According to revM06, trigonal In5GaSb5As in P3m1 has a volume of 32.4 Å³/atom. According to r2SCAN-L, tetragonal Cu4PtAl5 in P4/mmm has a volume of 13.4 Å³/atom. At the DFT-PBEsol level, Mg4Se7O in R3 shows a volume of 20.5 Å³/atom. At the SevenNet-l3i5+D3(BJ) (machine-learned potential) level, MgHg3SSe2Te in Cm (-1.2% biaxial strain in the (100) plane) shows a volume of 28.7 Å³/atom. According to DFT (LDA), pilsenite (Bi4Te3) (P = 1.5 GPa) has a volume of 32.3 Å³/atom. In the lab, Bi4Te3 (R-3m) at ambient pressure shows a volume of 34.22 Å³/atom (diffraction). At the vdW-DF-cx level, hexagonal Mo2Al in P63/mmc shows a volume of 15.1 Å³/atom. According to DFT-PBEsol, cubic TeN2 in Fd-3m has a volume of 27.9 Å³/atom. At the DFT-PBEsol level, rhombohedral BaCdO2 in R-3m shows a volume of 16.4 Å³/atom. In the lab, BaCdO2 (Pnma) shows a volume of 16.86 Å³/atom (diffraction).